First-principles data

Li2SiO3 in Cmc2_1, no. 36 | PBEsol | static dielectric constant: 6.3; vs expt.: static permittivity 6.7 (1 kHz to 10 MHz)
YGaN2 in P-4m2, no. 115, with the lattice vectors of InGaN2 | PBEsol | static dielectric constant: 12.1
BaSi6N8 in Imm2, no. 44 | PBEsol | static dielectric constant: 11.9
2H-SnS2 in P-3m1, no. 164 | PBE+D3(BJ) | static dielectric constant: 15.4; vs expt.: static permittivity 17.8 (in the basal plane)
InGaAl2N4 in P-42m, no. 111, +0.5% biaxial strain parallel to (001) | PBEsol | static dielectric constant: 10.2
rhombohedral BaTiO3 | PBE | static dielectric constant: 31.5; vs expt.: static permittivity 500 (trigonal perovskite, 173 to 203 K, approximate, below 100 MHz)
Pb2ZrTiO6 in Pmm2, no. 25 | PBE | static dielectric constant: 142.0; vs expt.: PbZr0.5Ti0.5O3 (alloy): static permittivity 1800
cubic BaZrO3, [111] axis strained uniaxially by +1.6% | LDA (remark: doubtful) | static dielectric constant: 58.3; vs expt.: unstrained BaZrO3 (perovskite, Pm-3m): static permittivity 43 (298 K)
BN in F-43m, no. 216 | r2SCAN | static dielectric constant: 6.9; vs expt.: static permittivity 7.1 (cubic, 300 K, IR reflectivity)
TiSiN2O in Cc, no. 9, with the lattice vectors of GeSiN2O | PBE | static dielectric constant: 9.2
KHF2 in I4/mcm, no. 140, -1.2% biaxial strain parallel to (110) | LDA | static dielectric constant: 5.1
rocksalt AgCl in Fm-3m, no. 225 | PBEsol | static dielectric constant: 12.2; vs expt.: static permittivity 11.2 (298 K)
GeSiO4 in I-4, no. 82 | PBEsol | static dielectric constant: 4.5
LiF, +0.5% biaxial strain parallel to (001) | PBE | static dielectric constant: 11.1; vs expt.: unstrained LiF (Fm-3m): static permittivity 9 (298 K)
α-CsCl in Pm-3m, at 1 GPa | LDA | static dielectric constant: 6.8; vs expt.: CsCl (Pm-3m) at ambient pressure: static permittivity 7.2
Ag2S in Cmcm, -2.4% biaxial strain in the (100) plane | PBEsol (remark: doubtful) | static dielectric constant: 18.4; vs expt.: unstrained Ag2S (P21/c): static permittivity 10 (300 K)